First-principles data

SrCuSeF (P4/nmm, #129) (uniaxial strain ∥ [110]: +2%) was studied in r2SCAN (remark: without LO-TO splitting), where its highest phonon wavenumber at q = 0 (without LO–TO splitting) equals 309 cm⁻¹.
CaPbF6 (Fm-3m) (at 2 GPa) was studied in PBEsol, where its calculated band gap equals 3.88 eV.
ordered RuAl0.75In2.25 (P1, #1) ((001) plane strained biaxially by +2.4%) was studied in r2SCAN+D3(BJ)-ATM, where its volume per atom equals 21.4 Å3/atom.
Within PBEsol, CdPbPAs (R3m, #160) is found to have a D(E) averaged from about 0.2 eV below to about 0.2 eV above EF of 0.159 states/eV per atom, an average Fermi velocity of 4.384 10⁵ m/s, a modulus of rigidity (Hill average) of 17.74 GPa, a Young's modulus E in the Hill approximation of 47.71 GPa, a c11 of 86.40 GPa and a c12 of 46.99 GPa.
LiCuZn2 (P63/mmc, #194) was studied in PET-MAD-S 1.6 (machine-learned potential), where its c44 equals 18.97 GPa, its ν (Hill average) equals 0.361, its vL (polycrystal) equals 3.887 km s⁻¹, its transverse sound velocity vt of the polycrystalline aggregate equals 1.810 km s⁻¹ and its θD from elastic constants equals 249.3 K.
KBiSeTe (R3m, #160) was studied in PET-MAD-S 1.6 (machine-learned potential), where its lowest optical-branch frequency at the BZ center (negative for an imaginary mode) equals 58.65 cm⁻¹, its average κL at room temperature equals 1.167 W/(m·K), its in-plane (⊥ c) lattice thermal conductivity at room temperature equals 1.314 W/(m·K), its phonon thermal conductivity along the c-axis at room temperature equals 0.871 W/(m·K) and its lattice thermal conductivity (κxx + κyy + κzz)/3 at room temperature with one isotope per element equals 1.169 W/(m·K).
Fe3Ir4Ga (P4/mmm, #123) was studied in PBEsol+DMFT, where its largest long-lived d-shell local moment in the paramagnetic state equals 2.861 Bohr magnetons and its maximum instantaneous local moment of a d shell equals 3.018 Bohr magnetons.
Within EAM (force field), WPtAl (P4/nmm, #129) is found to have a volume per atom of 16.0 Å3/atom.
hexagonal HgO was studied in HSE06+D3(BJ), where its calculated band gap equals 2.23 eV. Experimentally, HgO (Pnma) has a band gap of 2.2 eV.
Within PBEsol, TaNO (C2/m) (-1.5% uniaxial strain along [001]) is found to have a lowest optical-branch frequency at the BZ center (negative for an imaginary mode) of 61.12 cm⁻¹, a mean high-frequency relative permittivity of 7.522 and a zero-frequency electronic refractive index (directional average) of 2.743.
Within LDA, 2H-WSe2 (under +3% shear between [11-20] and [0001]) is found to have a calculated Eg^dir of 1.489 eV. Experimentally, unstrained WSe2 (P63/mmc) has a smallest direct gap of 1.62 eV (spectroscopic ellipsometry).
ordered Hf0.5Ti0.5Se2 (C2/c, #15) was studied in SCAN+rVV10, where its E_form equals -1.36 eV per atom.
LiSr2AgO4 (P4/mmm, #123) (uniaxial strain ∥ [001]: +3%) was studied in rVV10, where its volume per atom equals 14.6 Å3/atom.
Within PBEsol, V2MoAl (Ama2, #40) is found to have an E_form of -0.20 eV per atom.
Within r2SCAN, La2Ag3Zn (Cm, #8) is found to have a D(E) averaged from about 0.2 eV below to about 0.2 eV above EF of 0.759 states/eV per atom, an isotropically averaged Drude plasma energy of 3.669 eV and a ρ0λ averaged over transport directions of 16.07 10⁻¹⁶ Ω m².
Within HSE06, B1 VC (under +1.12% shear between [110] and [001]) is found to have a D(E) averaged from about 0.2 eV below to about 0.2 eV above EF of 0.409 states/eV per atom, an average Fermi velocity of 6.358 10⁵ m/s, a strain energy per atom of 0.597 meV/atom and a shear component of the stress tensor of 2.090 GPa.
Within LAK, Zr3Se2 (I4/mmm) is found to have a D(E) averaged from about 0.2 eV below to about 0.2 eV above EF of 0.303 states/eV per atom.
Within PBEsol, PbSnO3 (R-3, #148) (under an applied pressure of 6 GPa) is found to have a calculated Eg^dir of 2.403 eV. Experiment gives PbSnO3 (Fd-3m) at ambient pressure a band gap of 2.8 eV (powder, UV-vis diffuse reflectance).
YRhAu2 (P4/mmm) was studied in r2SCAN, where its D(E) averaged from about 0.2 eV below to about 0.2 eV above EF equals 0.144 states/eV per atom.
Within SCAN, LuAgOSe (P4/nmm) is found to have a calculated Eg^dir of 1.245 eV.
Within r2SCAN, MgPbSn2Te4 (P2/m) (+1.5% biaxial strain in the (001) plane) is found to have a volume per atom of 32.2 Å3/atom.
Within HSE12s, EuB2 (I4/mmm, #139) (constrained to the EuC2 lattice) is found to have a D(E) averaged from about 0.2 eV below to about 0.2 eV above EF of 0.234 states/eV per atom, a spin polarization ratio near the Fermi energy of -38.19 % and a maximum atom-resolved spin moment of 6.169 Bohr magnetons.
SnGeSi4 (P3m1, #156) was studied in PET-OMAD-S (machine-learned potential), where its volume per atom equals 22.6 Å3/atom.
Within B1WC, BaMgO2 (Pmma, #51) (remark: doubtful: it includes the strain energy of another functional's geometry) is found to have an E_mix (ref. BaO and MgO, both P63/mmc) of 529.2 meV/atom.
W2Ti2S7Se (P3m1, #156) was studied in LDA, where its D(E) averaged from about 0.4 eV below to about 0.4 eV above EF equals 0.293 states/eV per atom.
N3Cl (Cmc21, #36) (under an applied pressure of 8 GPa) was studied in rVV10, where its volume per atom equals 12.7 Å3/atom.
Within r2SCAN+D4, GaSb ((110) plane strained biaxially by +3%, remaining dimensions unchanged) is found to have a strain energy per atom of 20.33 meV/atom and an average of the two in-plane principal stresses (tension taken as positive) of 3.511 GPa.
Nb3Rh (Pm-3n, #223) ((111) plane strained biaxially by +1%) was studied in r2SCAN, where its lowest optical-branch frequency at the BZ center (negative for an imaginary mode) equals 106.1 cm⁻¹.
LiTl2AlCl6 (Fm-3m, #225) was studied in rSCAN, where its volume per atom equals 23.3 Å3/atom.
Within HSE06+D3(BJ), As4Se3SCl4 (Cm, #8) is found to have a calculated band gap of 1.56 eV.
VS2 (R-3m, #166) ((0001) plane strained biaxially by -0.8%) was studied in r2SCAN+rVV10, where its D(E) averaged from about 0.2 eV below to about 0.2 eV above EF equals 0.333 states/eV per atom, its average Fermi velocity equals 3.977 10⁵ m/s, its spin polarization ratio near the Fermi energy equals -5.83 % and its maximum atom-resolved spin moment equals 0.831 Bohr magnetons.
PbAlBHfSe6 (R3, #146) was studied in SCAN+rVV10, where its harmonic average of the effective mass of holes over crystal directions equals 0.925 mₑ.